- YSc2AlN4 in R-3m, neutral scandium-on-yttrium antisite (Sc_Y), 32-atom cell: r2SCAN mean outward relaxation of the nearest neighbours around the defect -0.063 Å, maximum displacement of a host atom from its unrelaxed position 0.063 Å
- Sr2ZnGa2 in C2/m: MACE-MPA-0 (machine-learned potential) average volume per atom 26.9 Å^3/atom
- Pb3Hf2SnO9 in P3m1, antimony dopant on a lead site (Sb_Pb) (site 3 of 3), 1 in 9: HSE06 calculated widest DOS gap near the Fermi level E_F 4.067 eV, calculated HOMO-LUMO gap 0.000 eV
- CuAu-ordered copper indium sulfide, gallium dopant on an indium site (Ga_In), 1 in 8: HSE06 calculated widest DOS gap near the Fermi level E_F 1.262 eV, calculated HOMO-LUMO gap 1.262 eV [experiment: undoped CuInS2 (chalcopyrite, I-42d): band gap = 1.55 eV (single crystal, 4.2 K, photoluminescence)]
- Hg4SiSe6 in Cc, neutral selenium vacancy defect (Vac_Se) (site 4 of 6), 44-atom cell: HSE06 mean outward relaxation of the nearest neighbours around the defect -0.101 Å, maximum displacement of a host atom from its unrelaxed position 2.627 Å
- RuSn2 in I4/mcm, W substituting for Sn, 1 in 16: r2SCAN length of lattice vector a 6.343 Å, length of lattice vector c 5.776 Å, mean dopant–neighbour distance over the 15 closest atoms 3.190 Å, change in average atomic volume -1.102 %
- Ge11Si in P-4m2, neutral germanium vacancy defect (Vac_Ge) (site 5 of 6), 48-atom cell, Ge-rich: HSE06 (remark: doubtful: it includes the strain energy of another functional's geometry) E_form 3.06 eV
- Al2SiO5 in Pnnm, Li substituting for Si, 1 in 4: PBEsol net spin magnetic moment per cell 3 μB, maximum site-projected spin moment 0.513 μB
- TaAg5Pt3 in Imm2: PET-OMAD-S (machine-learned potential) (remark: doubtful: the cell and its end members may not have kept one structure) enthalpy of mixing ΔH_mix from the I4/mmm end members TaPt8 and TaAg8 -65.79 meV per atom
- HfRuPtSi2 in I-4m2: PBEsol B_0 214 GPa
- AsP3 in R3, neutral phosphorus interstitial (P_i), 36-atom cell, P-rich: PBEsol E_form 1.68 eV
- VW2Si6 in I4/mmm, Nb substituting for V, 1 in 4: HSE06 D(E) averaged from about 0.4 eV below to about 0.4 eV above E_F 0.193 states/eV per atom